Calculated properties

Q: What does SevenNet-0 (machine-learned potential) give for δ-WN (-1.6% strain applied along the [1-100] axis)?
A: The atomic volume is 10.4 Å³ per atom.
In the lab, unstrained WN (P-6m2) shows a volume of 10.23 Å³/atom (diffraction).

Q: What does MACE-MPA-0+D3(BJ) (machine-learned potential) give for BiTeCl (space group #186) (+1.5% strain applied along the [0001] axis)?
A: The atomic volume is 32.9 Å³ per atom.